{"formula": "PtNiSi", "sg": "F-43m, #216", "xc": "LDA", "remark": "without LO-TO splitting", "highest Γ-point phonon frequency [cm^-1]": 285}
{"formula": "wurtzite AlAs", "sg": "P63mc", "xc": "LDA", "remark": "without LO-TO splitting", "highest Γ-point phonon frequency [cm^-1]": 364, "measured": "AlAs (zinc blende, F-43m): highest zone-centre phonon 363 cm⁻¹ (Raman)"}
{"formula": "LiAg2Al", "sg": "P4/mmm, #123", "xc": "PBE", "remark": "without LO-TO splitting", "highest Γ-point phonon frequency [cm^-1]": 353}
{"formula": "rocksalt VC", "xc": "SCAN", "remark": "without LO-TO splitting", "highest Γ-point phonon frequency [cm^-1]": 520}
{"formula": "Li2MgIn", "sg": "Fm-3m, #225", "xc": "PET-MAD-S 1.6 (machine-learned potential)", "remark": "without LO-TO splitting", "highest Γ-point phonon frequency [cm^-1]": 341}
{"formula": "zinc-blende AlP", "sg": "F-43m", "case": "+2.25% biaxial strain in the (001) plane", "xc": "GFN1-xTB (tight binding)", "remark": "without LO-TO splitting", "highest Γ-point phonon frequency [cm^-1]": 355, "measured": "unstrained AlP (F-43m): zone-centre TO phonon 54.6 meV (300 K)"}
{"formula": "MgSiN2", "sg": "P3m1, #156", "case": "on the lattice of MgGeN2", "xc": "PBE", "remark": "without LO-TO splitting", "highest Γ-point phonon frequency [cm^-1]": 960, "measured": "unstrained MgSiN2 (wurtzite-derived orthorhombic, Pna21): highest zone-centre phonon 1026 cm⁻¹ (powder, Raman)"}
{"formula": "In3As2Sb", "sg": "I-4m2", "xc": "LDA", "remark": "without LO-TO splitting", "highest Γ-point phonon frequency [cm^-1]": 211}
{"formula": "Pb3Hg3S2Se4", "sg": "P4mm", "xc": "PET-MAD-S 1.6 (machine-learned potential)", "remark": "without LO-TO splitting", "highest Γ-point phonon frequency [cm^-1]": 239}
{"formula": "TaBSi2", "sg": "P3m1", "xc": "r2SCAN", "remark": "without LO-TO splitting", "highest Γ-point phonon frequency [cm^-1]": 507}
{"formula": "B2NP", "sg": "P-6m2", "xc": "SevenNet-l3i5+D3(BJ) (machine-learned potential)", "remark": "doubtful: it relaxed to a cell whose proportions differ from the given one's by over 8%; without LO-TO splitting", "highest Γ-point phonon frequency [cm^-1]": 1198}
{"formula": "SbAsP2", "sg": "P1", "case": "+4.5% shear strain between [010] and [100]", "xc": "PBE+D3(BJ)", "remark": "without LO-TO splitting", "highest Γ-point phonon frequency [cm^-1]": 338}
{"formula": "KLaSn2O6", "sg": "P4/mmm", "xc": "SevenNet-l3i5 (machine-learned potential)", "remark": "without LO-TO splitting", "highest Γ-point phonon frequency [cm^-1]": 686}
{"formula": "HfSiGe2", "sg": "P-4m2, #115", "xc": "PBE", "remark": "without LO-TO splitting", "highest Γ-point phonon frequency [cm^-1]": 318}
{"formula": "LiMg7", "sg": "P-6m2", "case": "+0.5% biaxial strain in the (0001) plane", "xc": "MEAM (force field)", "remark": "without LO-TO splitting", "highest Γ-point phonon frequency [cm^-1]": 245}
{"formula": "MnCuAl4", "sg": "I422, #97", "xc": "SevenNet-0 (machine-learned potential)", "remark": "without LO-TO splitting", "highest Γ-point phonon frequency [cm^-1]": 314}
{"formula": "PbCdSeTe", "sg": "P3m1", "xc": "PBE", "remark": "without LO-TO splitting", "highest Γ-point phonon frequency [cm^-1]": 158}
{"formula": "Al4PAs3", "sg": "Amm2, #38", "xc": "LDA", "remark": "without LO-TO splitting", "highest Γ-point phonon frequency [cm^-1]": 408}
{"formula": "ZnTaO3", "sg": "Pm-3m, #221", "xc": "vdW-DF", "remark": "without LO-TO splitting", "highest Γ-point phonon frequency [cm^-1]": 519}
{"formula": "CsAlHf2S5O", "sg": "Amm2", "xc": "SevenNet-l3i5 (machine-learned potential)", "remark": "without LO-TO splitting", "highest Γ-point phonon frequency [cm^-1]": 577}
{"formula": "wurtzite AlN", "sg": "P63mc", "case": "+1.6% biaxial strain in the (10-10) plane, other dimensions held", "xc": "PBEsol", "remark": "without LO-TO splitting", "highest Γ-point phonon frequency [cm^-1]": 689, "measured": "AlN (F-43m): highest zone-centre phonon 646 cm⁻¹ (film, infrared spectroscopic ellipsometry)"}
{"formula": "Al2TeSe", "sg": "P6_3mc, #186", "xc": "rev-vdW-DF2", "remark": "without LO-TO splitting", "highest Γ-point phonon frequency [cm^-1]": 435}
{"formula": "Ga2AlAs3", "sg": "P3m1, #156", "xc": "PBE+D3(BJ)", "remark": "without LO-TO splitting", "highest Γ-point phonon frequency [cm^-1]": 370}
{"formula": "YScN2", "sg": "P4/mmm", "case": "-1.5% uniaxial strain along [100]", "xc": "PBEsol", "remark": "without LO-TO splitting", "highest Γ-point phonon frequency [cm^-1]": 524}
{"formula": "InAl3O6", "sg": "R3, #146", "xc": "MACE-MPA-0 (machine-learned potential)", "remark": "without LO-TO splitting", "highest Γ-point phonon frequency [cm^-1]": 692}
{"formula": "half-Heusler LuAuSn", "case": "at 2 GPa", "xc": "r2SCAN", "remark": "without LO-TO splitting", "highest Γ-point phonon frequency [cm^-1]": 148}
{"formula": "delafossite CuInO2", "sg": "R-3m", "xc": "LDA", "remark": "without LO-TO splitting", "highest Γ-point phonon frequency [cm^-1]": 683, "measured": "highest zone-centre phonon 678 cm⁻¹ (3-layer polytype, powder, Raman)"}
{"formula": "In2AsP", "sg": "P-4m2, #115", "xc": "WC", "remark": "without LO-TO splitting", "highest Γ-point phonon frequency [cm^-1]": 299}
{"formula": "Cu2NiS3", "sg": "P-6m2, #187", "xc": "SevenNet-0 (machine-learned potential)", "remark": "without LO-TO splitting", "highest Γ-point phonon frequency [cm^-1]": 382}
{"formula": "Ba3LaPb2", "sg": "Immm, #71", "xc": "PBE", "remark": "without LO-TO splitting", "highest Γ-point phonon frequency [cm^-1]": 100}
{"formula": "Th3Si2", "sg": "P4/mbm, #127", "case": "+2% biaxial strain in the (100) plane, other dimensions held", "xc": "PBEsol", "remark": "without LO-TO splitting", "highest Γ-point phonon frequency [cm^-1]": 320}
{"formula": "Cd4SnSiO8", "sg": "P2/m", "xc": "MACE-MPA-0 (machine-learned potential)", "remark": "without LO-TO splitting", "highest Γ-point phonon frequency [cm^-1]": 722}